Simulation summary

Calculations on Ta2Nb3C5 in P-6m2 with PET-OMat-S (machine-learned potential) yield an elastic constant C44 of 53.13 GPa, a Poisson's ratio (Hill average) of 0.338, a longitudinal speed of sound in a polycrystal of 6.359 km/s, a transverse speed of sound in a polycrystal of 3.147 km/s and an elastic Debye temperature of 463.2 K. Calculations on SiGe in P-6m2, no. 187 ((10-10)-plane biaxial strain: -1.5%) with r2SCAN meta-GGA yield an energy relative to the unstrained cell of 6.603 meV/atom and a mean in-plane stress, positive in tension of -3.240 GPa. With vdW-DF, we obtain for Ni3ZnO4 in R-3m, no. 166 ((0001)-plane biaxial strain: -1%) a largest spin moment on one atom of 1.327 μB. With GGA-PBEsol, we obtain for marcasite FeS2 in Pnnm a volume of 13 Å³ per atom. In experiments on FeS2 (Pnnm), the volume is 13.61 Å³/atom (diffraction). With PET-MAD-S 1.6 (machine-learned potential), we obtain for YScAlN3 in P3m1 an elastic constant C44 of 129.6 GPa. With PET-OMAD-S (machine-learned potential), we obtain for MoTiN2 in P-6m2, no. 187 an elastic constant C44 of 179.4 GPa. Calculations on TiHfCN in R3m, no. 160 (in the HfZrCN lattice) with GGA-PBEsol yield a mean distance to the nearest neighbour of 2.244 Å and a mean distance from the Ti site to its 6 nearest neighbours of 2.289 Å. With PBE+D3(BJ), we obtain for PbHgTe2 in R3m (remark: doubtful) a mean electronic relative permittivity of 14.18 and a long-wavelength refractive index (mean over directions) of 3.765.